DFT results

Q: What does DFT (PBE) give for Co₂Ag₂Al₃ (#8) (-1% [001] uniaxial strain)?
A: The lattice parameter a is 11.49 angstrom, the b is 2.855 angstrom, the c-axis length is 6.742 angstrom, the ρ is 6.707 g/cm³, the average nearest-neighbor distance is 2.481 angstrom and the shortest Ag nearest-neighbour distance is 2.614 angstrom.

Task: estimate the DFT (r2SCAN) result for Ca₂TiZrO₆ (#123) (pressure: 2 GPa).
Answer: lattice parameter a 5.605 angstrom, c-axis length 4.000 angstrom, ρ 4.166 g/cm³, average nearest-neighbor distance 2.119 angstrom, shortest Zr nearest-neighbour distance 2.000 angstrom and d_max from Zr to its first coordination shell 2.045 angstrom

Q: What does DFT (PBE) give for Cd4Ca4As3PCl4 (P-6m2) (+1% biaxial strain in the (0001) plane)?
A: The lattice parameter a is 9.472 angstrom, the c-axis length is 6.045 angstrom, the ρ is 3.561 g/cm³, the average nearest-neighbor distance is 2.716 angstrom, the shortest P nearest-neighbour distance is 2.665 angstrom and the d_max from P to its first coordination shell is 2.665 angstrom.

Q: What does rev-vdW-DF2 give for GeF₂ (germanium difluoride) (#62)?
A: The lattice parameter a is 8.329 angstrom, the b is 5.313 angstrom, the c-axis length is 4.326 angstrom, the ρ is 3.838 g/cm³, the average nearest-neighbor distance is 1.904 angstrom and the min. NN distance for Ge is 1.859 angstrom.
Experimentally, GeF2 (orthorhombic, P212121) has a density of 3.64 g/cm³ (298 K).

Q: What does DFT (PBEsol) give for InScZnO4 (R3m) (-3% uniaxial strain along [1-100])?
A: The lattice parameter a is 3.339 angstrom, the c-axis length is 26.56 angstrom, the ρ is 5.486 g/cm³, the average nearest-neighbor distance is 2.018 angstrom, the shortest Zn nearest-neighbour distance is 1.970 angstrom and the d_max from Zn to its first coordination shell is 2.033 angstrom.

Q: What does DFT (PBEsol) give for HfTi₃AlN₃ (#187) (-2% [112̄0] uniaxial strain)?
A: The lattice parameter a is 3.023 angstrom, the c-axis length is 23.66 angstrom, the ρ is 7.022 g/cm³, the average nearest-neighbor distance is 2.183 angstrom, the shortest Hf nearest-neighbour distance is 2.183 angstrom and the d_max from Hf to its first coordination shell is 2.218 angstrom.

Q: What does DFT (r2SCAN) give for CoPd₃Ge₂Si₂ (#6) (pressure: 9 GPa)?
A: The lattice parameter a is 5.547 angstrom, the b is 3.311 angstrom, the c-axis length is 6.042 angstrom, the ρ is 8.673 g/cm³, the average nearest-neighbor distance is 2.367 angstrom and the shortest Si nearest-neighbour distance is 2.286 angstrom.

Q: What does DFT (PBEsol) give for half-Heusler yttrium platinum bismuthide ((111) in-plane biaxial strain of -1.5%)?
A: The lattice parameter a is 6.612 angstrom, the ρ is 11.33 g/cm³, the average nearest-neighbor distance is 2.850 angstrom, the shortest Y nearest-neighbour distance is 2.851 angstrom, the d_max from Y to its first coordination shell is 2.899 angstrom and the perpendicular strain ε⊥ along the (111) normal is 1.311 %.
Measurements on unstrained YPtBi (half-Heusler, F-43m) find a = 6.65 Å (powder X-ray diffraction).

Q: What does PBE+U give for Li₄V₃Mn₃O₁₂ (#22)?
A: The lattice parameter a is 5.833 angstrom, the b is 8.909 angstrom and the c-axis length is 17.44 angstrom.

Q: What does PBE+U give for Sr₂Fe₂F₉ (#4)?
A: The lattice parameter a is 5.771 angstrom, the b is 7.599 angstrom, the c-axis length is 8.704 angstrom and the interaxial angle β in the conventional cell is 92.40 °.

Q: What does DFT (PBEsol) give for MgHgZnS₃ (#156) ((0001) in-plane biaxial strain of -0.8%)?
A: The lattice parameter a is 3.939 angstrom, the c-axis length is 9.880 angstrom, the ρ is 4.834 g/cm³, the average nearest-neighbor distance is 2.397 angstrom, the shortest Mg nearest-neighbour distance is 2.425 angstrom and the d_max from Mg to its first coordination shell is 2.432 angstrom.

Task: estimate the DFT (PBEsol) result for Si6Ge5Sn (P3m1).
Answer: lattice parameter a 3.971 angstrom, c-axis length 19.55 angstrom, ρ 4.044 g/cm³, average nearest-neighbor distance 2.414 angstrom, shortest Ge nearest-neighbour distance 2.404 angstrom and d_max from Ge to its first coordination shell 2.540 angstrom

Q: What does DFT (PBEsol) give for AlBNAs (Pmm2)?
A: The lattice parameter a is 2.704 angstrom, the b is 3.578 angstrom, the c-axis length is 5.029 angstrom, the ρ is 4.324 g/cm³, the average nearest-neighbor distance is 1.815 angstrom and the shortest N nearest-neighbour distance is 1.565 angstrom.

Q: What does DFT (PBEsol) give for TaP (I41md)?
A: The lattice parameter a is 3.308 angstrom, the c-axis length is 11.29 angstrom, the ρ is 11.40 g/cm³, the average nearest-neighbor distance is 2.510 angstrom, the shortest P nearest-neighbour distance is 2.510 angstrom and the d_max from P to its first coordination shell is 2.518 angstrom.
Measurements on it find a = 3.32, c = 11.34 Å (body-centred tetragonal, non-centrosymmetric, single crystal, 300 K, x-ray diffraction) and a density of 11.15 g/cm³ (tetragonal).

Task: estimate the DFT (PBEsol) result for ordered Hf₀.₅Zr₀.₅O₂ (#4) ((010) in-plane biaxial strain of -1.5%).
Answer: lattice parameter a 4.950 angstrom, b 5.099 angstrom, c-axis length 5.153 angstrom, ρ 8.520 g/cm³, average nearest-neighbor distance 2.049 angstrom and shortest Zr nearest-neighbour distance 2.023 angstrom

Q: What does DFT (PBE) give for ilmenite (TiFeO₃) ((0001) in-plane biaxial strain of +1.2%)?
A: The lattice parameter a is 5.145 angstrom, the c-axis length is 13.93 angstrom, the ρ is 4.732 g/cm³, the average nearest-neighbor distance is 1.945 angstrom, the shortest O nearest-neighbour distance is 1.913 angstrom and the d_max from O to its first coordination shell is 2.172 angstrom.
Experiment gives unstrained TiFeO3 (ilmenite, R-3) a = 5.093, c = 14.055 Å and a density of 4.7 g/cm³.

Task: estimate the DFT (PBEsol) result for ordered PtGe₀.₅Si₀.₅ (#26).
Answer: lattice parameter a 3.653 angstrom, b 6.023 angstrom, c-axis length 5.666 angstrom, ρ 13.08 g/cm³, average nearest-neighbor distance 2.442 angstrom and shortest Ge nearest-neighbour distance 2.495 angstrom

Q: What does DFT (PBEsol) give for Mg₄SnGeSi₂N₈ (#1) (+1% [001] uniaxial strain)?
A: The lattice parameter a is 5.143 angstrom, the b is 5.452 angstrom, the c-axis length is 6.703 angstrom, the ρ is 4.036 g/cm³, the average nearest-neighbor distance is 1.871 angstrom and the shortest N nearest-neighbour distance is 1.738 angstrom.

Task: estimate the DFT (PBE) result for Ba2MnNiO6 (P4/mmm).
Answer: lattice parameter a 3.929 angstrom, c-axis length 8.105 angstrom, ρ 6.428 g/cm³ and average nearest-neighbor distance 2.107 angstrom

Q: What does r²SCAN+D3(BJ) give for NbOCl₃ (niobium(V) oxychloride) (#136) ((001) in-plane biaxial strain of -1.2%)?
A: The lattice parameter a is 10.79 angstrom, the c-axis length is 3.795 angstrom, the ρ is 3.235 g/cm³, the average nearest-neighbor distance is 2.185 angstrom, the shortest Cl nearest-neighbour distance is 2.273 angstrom and the d_max from Cl to its first coordination shell is 2.558 angstrom.
As measured, unstrained NbOCl3 (P42/mnm) has a density of 3.05 g/cm³. As measured, unstrained NbOCl3 (tetragonal, P42/mnm) has a = 10.87, c = 3.96 Å.

Task: estimate the DFT (PBE) result for Zr₂Ni₂ZnGe (#38) (+1% [010] uniaxial strain).
Answer: lattice parameter a 8.177 angstrom, b 5.180 angstrom, c-axis length 8.788 angstrom, ρ 7.813 g/cm³, average nearest-neighbor distance 2.610 angstrom and shortest Zr nearest-neighbour distance 2.809 angstrom

Q: What does DFT (PBEsol) give for BaSrMo₂O₆ (#123) ((110) in-plane biaxial strain of +1%)?
A: The lattice parameter a is 3.993 angstrom, the c-axis length is 8.051 angstrom, the ρ is 6.637 g/cm³, the average nearest-neighbor distance is 2.156 angstrom, the shortest O nearest-neighbour distance is 1.981 angstrom and the d_max from O to its first coordination shell is 2.045 angstrom.

Q: What does PBE+D3(BJ) give for Li₂H₂OS (#6)?
A: The lattice parameter a is 3.428 angstrom, the b is 3.596 angstrom, the c-axis length is 5.118 angstrom, the ρ is 1.694 g/cm³, the average nearest-neighbor distance is 1.415 angstrom and the interaxial angle β in the conventional cell is 96.36 °.

Q: What does DFT (PBEsol) give for ordered InP₀.₇₅As₀.₂₅ (#166) ((101̄0) in-plane biaxial strain of -0.8%)?
A: The lattice parameter a is 3.906 angstrom, the c-axis length is 37.96 angstrom, the ρ is 6.278 g/cm³, the average nearest-neighbor distance is 2.723 angstrom, the shortest P nearest-neighbour distance is 2.704 angstrom and the d_max from P to its first coordination shell is 2.766 angstrom.

Q: What does DFT (PBEsol) give for Y₂CdO₄ (#139) (pressure: 4 GPa)?
A: The lattice parameter a is 4.055 angstrom, the c-axis length is 11.13 angstrom, the ρ is 6.427 g/cm³, the average nearest-neighbor distance is 2.178 angstrom and the average Cd-site bond length (4 nearest neighbors) is 2.028 angstrom.

Q: What does DFT (PBEsol) give for Mn2SSe (P-6m2)?
A: The lattice parameter a is 3.527 angstrom, the c-axis length is 5.950 angstrom, the ρ is 5.722 g/cm³, the average nearest-neighbor distance is 2.495 angstrom, the shortest Mn nearest-neighbour distance is 2.466 angstrom and the d_max from Mn to its first coordination shell is 2.783 angstrom.

Task: estimate the DFT (r2SCAN) result for MgZn₇S₆Se₂ (#156) ((0001) in-plane biaxial strain of +3%).
Answer: lattice parameter a 3.997 angstrom, c-axis length 24.92 angstrom, ρ 4.009 g/cm³, average nearest-neighbor distance 2.372 angstrom, shortest Zn nearest-neighbour distance 2.334 angstrom and d_max from Zn to its first coordination shell 2.459 angstrom

Task: estimate the DFT (PBE) result for SrCo₃Ni₆As₅ (#194).
Answer: lattice parameter a 6.794 angstrom and c-axis length 10.91 angstrom

Task: estimate the DFT (r2SCAN) result for Ti4MoAl3 (Cm) (-2% biaxial strain in the (100) plane).
Answer: lattice parameter a 10.12 angstrom, b 9.006 angstrom, c-axis length 2.778 angstrom, ρ 4.842 g/cm³, average nearest-neighbor distance 2.695 angstrom and shortest Ti nearest-neighbour distance 2.670 angstrom

Task: estimate the DFT (PBE) result for TiRuO₄ (#113) (+0.5% [001] uniaxial strain).
Answer: lattice parameter a 4.656 angstrom, c-axis length 5.908 angstrom, ρ 5.520 g/cm³, average nearest-neighbor distance 1.946 angstrom, shortest Ti nearest-neighbour distance 1.943 angstrom and d_max from Ti to its first coordination shell 2.030 angstrom

Q: What does DFT (PBEsol) give for K₂Te₃ (potassium tritelluride) (#62) ((001) in-plane biaxial strain of +1.5%)?
A: The lattice parameter a is 16.29 angstrom, the b is 10.30 angstrom, the c-axis length is 4.373 angstrom, the ρ is 4.174 g/cm³, the average nearest-neighbor distance is 3.120 angstrom and the shortest K nearest-neighbour distance is 3.508 angstrom.
As measured, K2Te3 (Pnma) has a = 15.952, b = 10.343, c = 4.645 Å (diffraction, on the paper's own axes).

Q: What does DFT (r2SCAN) give for In (indium) (#220)?
A: The lattice parameter a is 6.828 angstrom, the ρ is 7.187 g/cm³ and the average nearest-neighbor distance is 3.194 angstrom.
In experiments on In (face-centred tetragonal, I4/mmm), the density is 7.31 g/cm³ (293 K).